Calculated properties

ordered Sn0.2Ge0.8Te in Cm by PBEsol -> lattice parameter a 7.440 angstrom, unit-cell parameter b 4.213 angstrom, c-axis length 17.45 angstrom, crystal density 6.410 g cm⁻³, average nearest-neighbor distance 2.860 angstrom, conventional unit cell angle β 97.40 deg
L12-ordered Au3Cu, biaxial ε∥ = +1%, (111) plane by r²SCAN -> lattice parameter a 4.022 angstrom, crystal density 16.70 g cm⁻³, average nearest-neighbor distance 2.822 angstrom, shortest center-to-vertex distance in the Cu coordination polyhedron 2.822 angstrom, maximum first-shell bond length around copper 2.866 angstrom, εzz (z normal to the (111) plane) -1.349 % [measured: unstrained Au3Cu (cubic, ordered, Pm-3m): a = 3.98 Å]
TiSOCl6 in P-1, biaxial ε∥ = -1%, (001) plane by r2SCAN+D3(BJ) -> lattice parameter a 6.088 angstrom, unit-cell parameter b 7.567 angstrom, c-axis length 10.80 angstrom, crystal density 2.368 g cm⁻³, average nearest-neighbor distance 2.034 angstrom, shortest center-to-vertex distance in the S coordination polyhedron 1.460 angstrom [measured: TiSOCl6 (P-1): a = 6.179, b = 7.675, c = 10.714 Å (140 K, X-ray diffraction, on the paper's own axes)]
MnPt2Se6 in C2/m, non-spin-polarized by r2SCAN+rVV10 -> lattice parameter a 15.43 angstrom, unit-cell parameter b 3.627 angstrom, c-axis length 6.953 angstrom, crystal density 7.976 g cm⁻³, average nearest-neighbor distance 2.456 angstrom
Pb3Sn2SSe4 in R3m, biaxial ε∥ = -3%, (0001) plane by r²SCAN -> lattice parameter a 4.166 angstrom, c-axis length 54.23 angstrom, crystal density 7.376 g cm⁻³, average nearest-neighbor distance 2.986 angstrom, shortest center-to-vertex distance in the Se coordination polyhedron 2.977 angstrom, maximum first-shell bond length around selenium 3.062 angstrom
Pb3SnTe4 in C2/m, -0.5% biaxial strain in the (001) plane by r²SCAN -> lattice parameter a 15.16 angstrom, unit-cell parameter b 4.569 angstrom, c-axis length 7.990 angstrom, crystal density 7.630 g cm⁻³, average nearest-neighbor distance 3.216 angstrom, shortest center-to-vertex distance in the Te coordination polyhedron 3.192 angstrom
indium antimonide in Cmcm, biaxial ε∥ = +0.5%, (010) plane by r²SCAN -> lattice parameter a 6.108 angstrom, unit-cell parameter b 6.148 angstrom, c-axis length 18.50 angstrom, crystal density 6.784 g cm⁻³, average nearest-neighbor distance 2.971 angstrom, shortest center-to-vertex distance in the Sb coordination polyhedron 2.857 angstrom [measured: unstrained InSb (F-43m): density 5.77 g/cm³ (300 K)]
ordered ScSe0.2S0.8 in Immm by r²SCAN -> lattice parameter a 3.719 angstrom, unit-cell parameter b 5.266 angstrom, c-axis length 18.59 angstrom, crystal density 3.940 g cm⁻³, average nearest-neighbor distance 2.598 angstrom, shortest center-to-vertex distance in the S coordination polyhedron 2.568 angstrom
SrPdSn3 in I4mm by r²SCAN -> lattice parameter a 4.833 angstrom, c-axis length 11.28 angstrom, crystal density 6.935 g cm⁻³, average nearest-neighbor distance 2.829 angstrom [measured: a = 4.793 Å (X-ray powder diffraction)]
LiZr3O6 in Cm by r²SCAN -> lattice parameter a 15.20 angstrom, unit-cell parameter b 3.188 angstrom, c-axis length 5.190 angstrom, crystal density 4.974 g cm⁻³, average nearest-neighbor distance 2.025 angstrom, conventional unit cell angle β 91.27 deg
SnPtS2Te2 in P2/m by rev-vdW-DF2 -> lattice parameter a 5.749 angstrom, unit-cell parameter b 3.931 angstrom, c-axis length 6.668 angstrom, crystal density 7.009 g cm⁻³, average nearest-neighbor distance 2.558 angstrom, conventional unit cell angle β 95.52 deg
CuMoO4-III in P-1, -1% biaxial strain in the (001) plane by r²SCAN -> lattice parameter a 4.685 angstrom, unit-cell parameter b 4.818 angstrom, c-axis length 5.914 angstrom, crystal density 5.625 g cm⁻³, average nearest-neighbor distance 1.836 angstrom, shortest center-to-vertex distance in the Cu coordination polyhedron 1.923 angstrom [measured: CuMoO4 (P-1): a = 4.737, b = 4.872, c = 5.864 Å (crystal structure determination, on the paper's own axes)]
cesium lead iodide in Cmcm by r²SCAN -> lattice parameter a 4.782 angstrom, unit-cell parameter b 15.85 angstrom, c-axis length 12.41 angstrom, crystal density 5.091 g cm⁻³, average nearest-neighbor distance 3.375 angstrom, shortest center-to-vertex distance in the Cs coordination polyhedron 3.887 angstrom
Mo2TiPtSe8 in P2/m, at 2 GPa by r2SCAN+rVV10 -> lattice parameter a 6.144 angstrom, unit-cell parameter b 3.469 angstrom, c-axis length 11.60 angstrom, crystal density 7.167 g cm⁻³, average nearest-neighbor distance 2.528 angstrom
CuAu2In2 in P-3m1 by r²SCAN -> lattice parameter a 4.502 angstrom, c-axis length 5.625 angstrom, crystal density 11.56 g cm⁻³, average nearest-neighbor distance 2.767 angstrom
chlorine in Cmce, +2.25% [100] uniaxial strain by HSE06+D3 -> lattice parameter a 6.891 angstrom, unit-cell parameter b 4.405 angstrom, c-axis length 8.435 angstrom, crystal density 1.839 g cm⁻³, average nearest-neighbor distance 1.971 angstrom, shortest center-to-vertex distance in the Cl coordination polyhedron 1.971 angstrom [measured: Cl (Cmce): a = 6.223, b = 4.456, c = 8.178 Å (100 K, diffraction, on the paper's own axes); unstrained Cl2 (solid, Cmce): density 2030 kg/m³ (solid at low temperature)]